{"compound": "HgMg₂S₄Zn", "space_group": "P3m1, trigonal", "system": "under an applied pressure of 2 GPa", "method": "DFT-r2SCAN", "volume [Å³ per atom]": 22.0}
{"compound": "Mg₂ScZn", "space_group": "F-43m, cubic", "method": "HISS+SOC", "density of states within about 0.2 eV of the Fermi level [states/eV per atom]": 0.342, "mean Fermi velocity [10⁵ m/s]": 7.786}
{"compound": "VNi2Zn", "space_group": "P4/mmm", "method": "MACE-MPA-0 (machine-learned potential)", "remark": "without LO-TO splitting", "top optical phonon [cm⁻¹]": 234}
{"compound": "1T-titanium diselenide", "method": "HSE06+D3(BJ)", "density of states within about 0.4 eV of the Fermi level [states/eV per atom]": 0.184}
{"compound": "O₂Sb₂Se", "space_group": "I4/mmm, tetragonal", "method": "DFT-HSE06", "remark": "doubtful: it includes the strain energy of another functional's geometry", "energy of formation [eV per atom]": -0.81}
{"compound": "CdCo₂Pt₈Zn", "space_group": "I4/mmm, tetragonal", "system": "under an applied pressure of 10 GPa", "method": "MVS", "calculated band gap [eV]": 0.00}
{"compound": "GaHfV", "space_group": "Imma, orthorhombic", "method": "PET-MAD-S 1.6 (machine-learned potential)", "energy of formation [eV per atom]": -0.35}
{"compound": "ordered Sc₀.₇₅Ga₀.₂₅N", "space_group": "Cmmm, orthorhombic", "method": "SOGGA", "calculated band gap [eV]": 0.34}
{"compound": "ordered Mg₀.₆Zn₀.₄O", "space_group": "C2/m, monoclinic", "system": "+1.5% biaxial strain in (010), no Poisson relaxation", "method": "DFT-HSE06", "remark": "without LO-TO splitting", "top optical phonon [cm⁻¹]": 559}
{"compound": "As₂BeMgP₂Sn₂", "space_group": "P1, triclinic", "system": "biaxial ε∥ = +3%, (001) plane", "method": "DFT-PBEsol", "lowest optical phonon at the zone centre (negative if imaginary) [cm⁻¹]": 76.12}
{"compound": "t-lanthanum vanadate", "experiment": "LaVO4 (monoclinic monazite, P21/c): band gap = 3.5 eV (powder)", "method": "DFT-HSE06", "calculated band gap [eV]": 4.68}
{"compound": "Al₄N₃P", "space_group": "P-43m, cubic", "system": "biaxial ε∥ = +1.5%, (001) plane", "method": "DFT-r2SCAN", "density [g/cm³]": 2.946, "mean distance to the nearest neighbour [Å]": 1.999, "shortest distance from P to its first shell of neighbours [Å]": 2.203, "longest distance from P to its first shell of neighbours [Å]": 2.203, "strain normal to the (001) plane [%]": -1.550}